DFT results

ThCu2Sb2 in P-3m1 by MACE-MPA-0 (machine-learned potential) → formation energy -0.38 eV/atom
Cs3ClBr2 in P-3m1 by r2SCAN-L (remark: doubtful) → hole mass (harmonic mean over directions) 2.329 m_e
CsCu2P in #141 by AK13 (remark: doubtful) → hole mass (harmonic mean over directions) 1.255 m_e
Ba2TiRuO6 in #139 by DFT (r2SCAN) → net magnetic moment 0.20 μB/atom
TaTiMoPd in P4mm by hybrid DFT (HSE06) → density of states within about 0.2 eV of the Fermi level 0.486 states/eV per atom, mean Fermi velocity 5.063 10⁵ m/s
CrMnSe4 in #12 by rev-vdW-DF2 → formation energy -0.46 eV/atom
NaCl3 (sodium trichloride) in #166, under uniaxial strain of +1% in the [1-100] direction, other dimensions fixed by DFT (r2SCAN) → energy relative to the unstrained cell -0.361 meV/atom, uniaxial stress, positive in tension 0.155 GPa
La8P4Se2S in #12, -2.4% axial strain in the [010] direction by MACE-MPA-0 (machine-learned potential) → energy relative to the unstrained cell 7.547 meV/atom, uniaxial stress, positive in tension -3.585 GPa
MnCr2Co5 in #65 by SOGGA → formation energy 0.00 eV/atom
La4Au3Pb in Pmm2 by hybrid DFT (HSE06) → elastic Debye temperature 132.8 K
Na2CO3 (sodium carbonate) in #194, -1.5% biaxial (0001) strain at constant perpendicular cell length by M06-SX → calculated band gap 5.35 eV
WPtS3Se in #6 by DFT (r2SCAN) (remark: doubtful: it includes the strain energy of another functional's geometry) → formation energy -0.38 eV/atom
Hf2ZrSiS8 in P-42m by DFT-PBEsol (remark: without LO-TO splitting) → highest zone-center phonon frequency 460 cm-1
RbRh3O6 in C2/m by DFT-PBEsol → mean distance from the Rh site to its 6 nearest neighbours 2.002 Å
cubic CsPbCl3 in Pm-3m by HSE06@PBE → calculated smallest direct gap 2.657 eV
PtCo3Ga4 in #146, FM by RPA@PBEsol (remark: doubtful: it includes the strain energy of another functional's geometry) → formation energy -0.31 eV/atom
ilmenite zinc metastannate by hybrid DFT (HSE06) → calculated band gap 3.29 eV; vs experiment: band gap = 3.7 eV (powder, optical absorption)
ordered KAl0.5Ga0.5S2 in #5, in the unit cell of Rb2AlGaS4 by DFT-PBEsol (remark: doubtful) → hole mass (harmonic mean over directions) 2.067 m_e
SiBr4 (silicon tetrabromide) in #217 by HSE06+D3 → calculated smallest direct gap 5.596 eV, median energy of the optical transitions 10.37 eV
BaSr2Mg3O6 in #5 by hybrid DFT (HSE06) → volume 15.8 Å³/atom
Ag4Ge in #125 by rMS-RPBEl (remark: doubtful: it includes the strain energy of another functional's geometry) → formation energy 0.12 eV/atom
Sn3S4Te2 in #156 by r2SCAN+D3(BJ) → volume 25.9 Å³/atom
Zr2NbB6 in R-3m by DFT-PBEsol → formation energy -1.00 eV/atom
NbPt6Sn in P4/mmm by TM → formation energy -0.54 eV/atom